First-principles data

[AM05] W2BiSmO9 (Pnma) (remark: 4f levels left out): calculated least direct gap = 3.17 eV
[PBE0] demicheleite-(Br) (bismuth sulfide bromide): calculated least direct gap = 3.42 eV [lab value: BiSBr (Pnma): smallest direct gap = 2.03 eV (film, photothermal deflection spectroscopy)]
[HSE06] zinc-blende CdTe (F-43m): calculated least direct gap = 1.48 eV [lab value: band gap = 1.5 eV (zinc blende)]
[B3LYP] rock-salt BaSe (Fm-3m): calculated least direct gap = 3.61 eV [lab value: smallest direct gap = 3.66 eV (NaCl structure, 2 K, at X)]